DFT results

CuGaH$_{6}$K$_{2}$ in Fm$\bar{3}$m, at 3 GPa by DFT-PBEsol → volume 10 Å³/atom
MnOSZn in P3m1, -2.25% uniaxial strain along [0001] by DFT-PBE → mean transverse strain 0.638 %
AlGa$_{2}$P$_{3}$ in Cmc2$_{1}$, Cmc21 order with 56% unlike pairs by RPBE (remark: doubtful: it includes the strain energy of another functional's geometry) → formation energy -0.5 eV/atom
LiBiO3 in R-3c by MACE-MPA-0+D3(BJ) (machine-learned potential) → shear modulus (Hill average) 50.15 GPa, Young's modulus (Hill average) 131.2 GPa, elastic constant C11 191.7 GPa, elastic constant C12 87.20 GPa, elastic constant C13 77.90 GPa, elastic constant C33 158.7 GPa
Au by SevenNet-l3i5 (machine-learned potential) → shear modulus (Hill average) 9.84 GPa, Young's modulus (Hill average) 28.83 GPa, elastic constant C11 154.1 GPa, elastic constant C12 131.4 GPa, elastic constant C44 8.94 GPa, Poisson's ratio (Hill average) 0.465; vs lab value: shear modulus 28.5 GPa (polycrystal, hard-drawn), Young's modulus 78.5 GPa (300 K), C11 192.44 GPa (single crystal, 296.5 K), C12 162 GPa (fcc), C44 41.5 GPa (fcc, single crystal, 298 K, adiabatic), Poisson's ratio 0.422
Ni$_{7}$Pd in P2/m, +3% biaxial strain in the (001) plane by MEAM (force field) → volume 12 Å³/atom
t-HfO$_{2}$, +4.5% biaxial strain in the (001) plane, other dimensions held by rev-vdW-DF2 (remark: doubtful) → hole mass (harmonic mean over directions) 1.315 m_e
CrVO4 in I41md, +1.5% shear strain between [100] and [001] by DFT-PBE → largest spin moment on one atom 2.477 μB, energy relative to the unstrained cell 0.369 meV/atom, shear stress 2.571 GPa; vs lab value: unstrained CrVO4 (CrVO4 type, Cmcm): ordered moment 2.1 μB (for Cr, neutron diffraction)
NTa$_{2}$ in I4$_{1}$/amd by TPSS → density of states within about 0.2 eV of the Fermi level 0.389 states/eV per atom
O$_{4}$RuTa in Cmmm, on the lattice of TaNbO4 by DFT-PBEsol → mean distance to the nearest neighbour 2.023 Å, mean distance from the Ru site to its 6 nearest neighbours 2.059 Å
O$_{2}$Sn in C222$_{1}$ by PBE0@PBE → theoretical band gap 4.7 eV; vs lab value: O2Sn (P42/mnm): band gap 3.5 eV (n-type electrode)
AgCd$_{2}$GaS$_{4}$ in Pmn2$_{1}$ by DFT-r2SCAN → mean electron effective mass 0.17 m_e
O$_{4}$PSc in I$\bar{4}$ by HSEsol → theoretical smallest direct gap 6.808 eV
In2GaP3 in I-4m2, -2% biaxial strain in the (001) plane by DFT-PBEsol → strain normal to the (001) plane 2.040 %
B$_{6}$Lu in Pm$\bar{3}$m by DFT-PBEsol → bulk modulus 179 GPa
hexagonal-diamond Ge in P63/mmc by GFN1-xTB (tight binding) → elastic constant C44 27.24 GPa
orthorhombic La$_{2}$O$_{7}$Ti$_{2}$ in Cmc2$_{1}$, +3% biaxial strain in the (001) plane, other dimensions held by DFT-PBEsol → theoretical band gap 2.6 eV; vs lab value: unstrained La2O7Ti2 (monoclinic perovskite, P21): band gap 3.8 eV
NiSi$_{2}$ in Fm$\bar{3}$m, -3% uniaxial strain along [001] by PET-OMAD-S (machine-learned potential) → lowest optical phonon at the zone centre (negative if imaginary) 304.7 cm⁻¹
InGaS2, sheet, -0.5% biaxial strain in its plane by RPBE (remark: doubtful) → ionization energy 6.3 eV
Cr$_{4}$FeMgO$_{8}$ in Imm2 by DFT-PBE → longest distance from Fe to its first shell of neighbours 1.986 Å
Sn3Ge7 in R3m, +2.25% biaxial strain in the (0001) plane by GFN1-xTB (tight binding) → energy relative to the unstrained cell 7.985 meV/atom, mean in-plane stress, positive in tension 2.090 GPa
MgO$_{2}$Zn in P$\bar{4}$m2, +1.5% shear strain between [100] and [001] by DFT-PBE → theoretical smallest direct gap 1.883 eV; vs lab value: MgO2Zn (alloy, P63mc): band gap 4.5 eV (film)
LiBS2 in P3m1, +1% uniaxial strain along [0001] by HSE06@PBE → theoretical smallest direct gap 2.414 eV
Ag$_{4}$Li$_{2}$PbZn in R$\bar{3}$m, -3.6% biaxial strain in the (0001) plane by DFT-PBE → strain normal to the (0001) plane 4.452 %
matlockite-type BaBrF in P4/nmm by DFT-PBEsol → static dielectric constant 9
HfSi in P6$_{3}$/mmc, started as wurtzite by PET-MAD-S 1.6 (machine-learned potential) → volume 24 Å³/atom; vs lab value: HfSi (Pnma): volume 16.97 Å³/atom (diffraction)
Ge$_{4}$Si$_{6}$W$_{5}$ in Cm, +2% biaxial strain in the (001) plane by DFT-PBEsol → lattice constant a 12.83 Å, lattice constant b 3.310 Å, lattice constant c 10.19 Å, density 10.58 g/cm³, mean distance to the nearest neighbour 2.618 Å, shortest distance from Ge to its first shell of neighbours 2.612 Å
As$_{2}$CoLi$_{2}$Mn in P$\bar{4}$m2 by DFT-PBE (remark: doubtful) → density of states within about 0.2 eV of the Fermi level 0.581 states/eV per atom, spin polarisation near the Fermi level 0.48 %, largest spin moment on one atom 2.507 μB
Mo$_{3}$P in I$\bar{4}$2m, -0.8% uniaxial strain along [100] by MACE-MPA-0 (machine-learned potential) → energy relative to the unstrained cell 0.417 meV/atom, uniaxial stress, positive in tension -1.183 GPa
low-temperature AsLi$_{3}$O$_{4}$, +1.2% uniaxial strain along [001] by DFT (LDA) → mean electron effective mass 0.60 m_e
C$_{2}$NbV in R$\bar{3}$m by PET-OMAD-S (machine-learned potential) → volume 10 Å³/atom
alpha-AsMn by SevenNet-0 (machine-learned potential) → volume 16 Å³/atom; vs lab value: AsMn (Pnma): volume 16.73 Å³/atom (diffraction)